First-principles data

## As2 In3 P1 in Cmc2_1
MACE-MPA-0+D3(BJ) (machine-learned potential) results
Hill-averaged shear modulus GH: 24.85 GPa
isotropic Young's modulus in the Voigt–Reuss–Hill (VRH) scheme: 65.85 GPa
Hill-averaged Poisson ratio: 0.325
empirical-model Hv: 3.752 GPa
polycrystalline longitudinal sound velocity: 4.270 km s⁻¹
transverse sound velocity vt of the polycrystalline aggregate: 2.174 km s⁻¹

## O8 Si1 Ti1 Zr2 in C2/m
rigid-ion Morse (force field) results
Hill-averaged shear modulus GH: 121.2 GPa
isotropic Young's modulus in the Voigt–Reuss–Hill (VRH) scheme: 315.6 GPa
largest normal-mode wavenumber at the simulation cell's Brillouin-zone center: 946.4 cm⁻¹
Hill-averaged Poisson ratio: 0.302
polycrystalline longitudinal sound velocity: 9.398 km s⁻¹
transverse sound velocity vt of the polycrystalline aggregate: 5.005 km s⁻¹

## Zr3SnO8 in R-3
rigid-ion Morse (force field) results
Hill-averaged shear modulus GH: 141.9 GPa
isotropic Young's modulus in the Voigt–Reuss–Hill (VRH) scheme: 362.4 GPa
Hill-averaged Poisson ratio: 0.277
polycrystalline longitudinal sound velocity: 8.576 km s⁻¹
transverse sound velocity vt of the polycrystalline aggregate: 4.766 km s⁻¹
θD^el: 699.6 K

## Ag2 Cu1 S2 Ta1 Te2 in Cmm2
PET-OMat-S (machine-learned potential) results
Hill-averaged shear modulus GH: 14.73 GPa
isotropic Young's modulus in the Voigt–Reuss–Hill (VRH) scheme: 37.05 GPa
largest normal-mode wavenumber at the simulation cell's Brillouin-zone center: 386.7 cm⁻¹
alloy formation enthalpy from the Cmm2 parent compounds Cu3TaS2Te2 and Ag3TaS2Te2: -9.579 meV atom⁻¹

## luzonite-type Al0.25Ga0.75As
GFN1-xTB (tight binding) results
Hill-averaged shear modulus GH: 25.04 GPa
isotropic Young's modulus in the Voigt–Reuss–Hill (VRH) scheme: 65.47 GPa
alloy formation enthalpy from the F-43m parent compounds GaAs and AlAs: -22.59 meV atom⁻¹
Hill-averaged Poisson ratio: 0.307
empirical-model Hv: 3.781 GPa
polycrystalline longitudinal sound velocity: 4.347 km s⁻¹

## Ni1 Pt1 Te2 in R3m
MACE-MPA-0 (machine-learned potential) results
Hill-averaged shear modulus GH: 10.50 GPa
isotropic Young's modulus in the Voigt–Reuss–Hill (VRH) scheme: 29.03 GPa
C11: 86.55 GPa
C12: 62.09 GPa
C13: 28.13 GPa
C33: 33.93 GPa

## Pd4 Pt2 Si3 in Amm2
SevenNet-l3i5 (machine-learned potential) results
Hill-averaged shear modulus GH: 36.23 GPa
isotropic Young's modulus in the Voigt–Reuss–Hill (VRH) scheme: 102.3 GPa
Hill-averaged Poisson ratio: 0.412

## As1 Ga5 N2 P2 in R3m
PET-OMAD-S (machine-learned potential) results
Hill-averaged shear modulus GH: 48.52 GPa
isotropic Young's modulus in the Voigt–Reuss–Hill (VRH) scheme: 124.6 GPa
C11: 159.0 GPa
C12: 63.38 GPa
C13: 52.93 GPa
C33: 215.0 GPa

## ordered Bi2Te1.5S0.5Se in Pm
MACE-MPA-0+D3(BJ) (machine-learned potential) results
Hill-averaged shear modulus GH: 14.78 GPa
isotropic Young's modulus in the Voigt–Reuss–Hill (VRH) scheme: 38.19 GPa
largest normal-mode wavenumber at the simulation cell's Brillouin-zone center: 210.6 cm⁻¹
alloy formation enthalpy from the P2/m parent compounds Bi2Te2Se and Bi2S2Se: 20.63 meV atom⁻¹

## LaYH6O6 in P-6
SevenNet-0 (machine-learned potential) results
remark: doubtful: the cell is unstable against strain in DFT
Hill-averaged shear modulus GH: 13.45 GPa
isotropic Young's modulus in the Voigt–Reuss–Hill (VRH) scheme: 37.69 GPa
Hill-averaged Poisson ratio: 0.401

## rubidium cadmium tribromide in Pm-3m
DFT (PBEsol) results
Hill-averaged shear modulus GH: 12.49 GPa
isotropic Young's modulus in the Voigt–Reuss–Hill (VRH) scheme: 32.85 GPa
C11: 54.92 GPa
C12: 16.86 GPa
C44: 9.37 GPa
Hill-averaged Poisson ratio: 0.315

## ordered Cd0.5Zn0.5O in R3m
DFT (PBEsol) results
remark: doubtful
Hill-averaged shear modulus GH: 23.33 GPa
isotropic Young's modulus in the Voigt–Reuss–Hill (VRH) scheme: 65.66 GPa
C11: 151.2 GPa
C12: 90.39 GPa
C13: 94.50 GPa
C33: 212.6 GPa

## Al1 Bi1 O6 Ti2 in R3
SevenNet-0 (machine-learned potential) results
Hill-averaged shear modulus GH: 47.34 GPa
isotropic Young's modulus in the Voigt–Reuss–Hill (VRH) scheme: 128.4 GPa
C11: 232.2 GPa
C12: 123.9 GPa
C13: 107.6 GPa
C33: 198.6 GPa

## In2Al2As2PSb in Amm2
PET-OMAD-S (machine-learned potential) results
Hill-averaged shear modulus GH: 27.81 GPa
isotropic Young's modulus in the Voigt–Reuss–Hill (VRH) scheme: 71.98 GPa
largest normal-mode wavenumber at the simulation cell's Brillouin-zone center: 351.3 cm⁻¹
alloy formation enthalpy from the Amm2 parent compounds In2Al2P3Sb and In2Al2As3Sb: 5.370 meV atom⁻¹
Hill-averaged Poisson ratio: 0.294
empirical-model Hv: 4.200 GPa

## Mo2 N3 Ta1 in R32
MACE-MPA-0 (machine-learned potential) results
Hill-averaged shear modulus GH: 165.7 GPa
isotropic Young's modulus in the Voigt–Reuss–Hill (VRH) scheme: 437.1 GPa
largest normal-mode wavenumber at the simulation cell's Brillouin-zone center: 541.7 cm⁻¹
alloy formation enthalpy from the P-6m2 parent compounds MoN and TaN: 34.02 meV atom⁻¹
Hill-averaged Poisson ratio: 0.319
polycrystalline longitudinal sound velocity: 7.467 km s⁻¹

## Ta2W3Mo in Cmm2
PET-OMat-S (machine-learned potential) results
Hill-averaged shear modulus GH: 93.33 GPa
isotropic Young's modulus in the Voigt–Reuss–Hill (VRH) scheme: 248.6 GPa
Hill-averaged Poisson ratio: 0.332
polycrystalline longitudinal sound velocity: 4.715 km s⁻¹
transverse sound velocity vt of the polycrystalline aggregate: 2.364 km s⁻¹
θD^el: 308.7 K

## rock-salt NaBr in Fm-3m
DFT (PBE) results
Hill-averaged shear modulus GH: 11.17 GPa
isotropic Young's modulus in the Voigt–Reuss–Hill (VRH) scheme: 28.11 GPa
C11: 37.87 GPa
C12: 10.10 GPa
C44: 9.65 GPa
Hill-averaged Poisson ratio: 0.258
lab value: shear modulus = 11.4 GPa, Young's modulus = 30 GPa (polycrystal, 298 K), C11 = 40 GPa (cubic, single crystal, 298 K), C12 = 9.7 GPa (rock-salt, single crystal, 293 K), C44 = 9.98 GPa (cubic, single crystal, 300 K), Poisson's ratio = 0.27 (single crystal, 300 K, isotropic average of handbook single-crystal elastic constants)

## Co1 Fe3 Ni2 in P4/mmm
MACE-MPA-0 (machine-learned potential) results
Hill-averaged shear modulus GH: 63.08 GPa
isotropic Young's modulus in the Voigt–Reuss–Hill (VRH) scheme: 167.3 GPa
C11: 277.6 GPa
C12: 60.75 GPa
C13: 134.1 GPa
C33: 231.8 GPa

## CdHg5S6 in P31m
Stillinger-Weber (force field) results
Hill-averaged shear modulus GH: 26.72 GPa
isotropic Young's modulus in the Voigt–Reuss–Hill (VRH) scheme: 70.78 GPa
largest normal-mode wavenumber at the simulation cell's Brillouin-zone center: 355.9 cm⁻¹
alloy formation enthalpy from the P63mc parent compounds CdS and HgS: 0.019 meV atom⁻¹
Hill-averaged Poisson ratio: 0.324
polycrystalline longitudinal sound velocity: 3.775 km s⁻¹

## IrCo2Ni2Al5 in R3m
SevenNet-l3i5 (machine-learned potential) results
Hill-averaged shear modulus GH: 49.29 GPa
isotropic Young's modulus in the Voigt–Reuss–Hill (VRH) scheme: 135.4 GPa
C11: 260.3 GPa
C12: 140.7 GPa
C13: 130.4 GPa
C33: 290.1 GPa

## W12TaMo in P-1
EAM (force field) results
Hill-averaged shear modulus GH: 147.8 GPa
isotropic Young's modulus in the Voigt–Reuss–Hill (VRH) scheme: 380.0 GPa
largest normal-mode wavenumber at the simulation cell's Brillouin-zone center: 244.5 cm⁻¹
alloy formation enthalpy from the C2/m parent compounds W6Mo and W6Ta: -3.010 meV atom⁻¹
Hill-averaged Poisson ratio: 0.285
polycrystalline longitudinal sound velocity: 5.167 km s⁻¹

## Ga1 In2 Sb3 in P3m1
DFT (PBEsol) results
Hill-averaged shear modulus GH: 23.20 GPa
isotropic Young's modulus in the Voigt–Reuss–Hill (VRH) scheme: 59.65 GPa
C11: 80.34 GPa
C12: 30.56 GPa
C13: 26.64 GPa
C33: 88.51 GPa

## ordered Ga0.6Al0.4As0.8Sb0.2 in R3m
PET-OMAD-S (machine-learned potential) results
Hill-averaged shear modulus GH: 34.29 GPa
isotropic Young's modulus in the Voigt–Reuss–Hill (VRH) scheme: 86.30 GPa
C11: 110.8 GPa
C12: 36.15 GPa
C13: 29.81 GPa
C33: 123.1 GPa

## ordered Cs0.25Rb0.75Au in P4/mmm
AM05 results
Hill-averaged shear modulus GH: 7.26 GPa
isotropic Young's modulus in the Voigt–Reuss–Hill (VRH) scheme: 17.98 GPa
C11: 21.26 GPa
C12: 5.74 GPa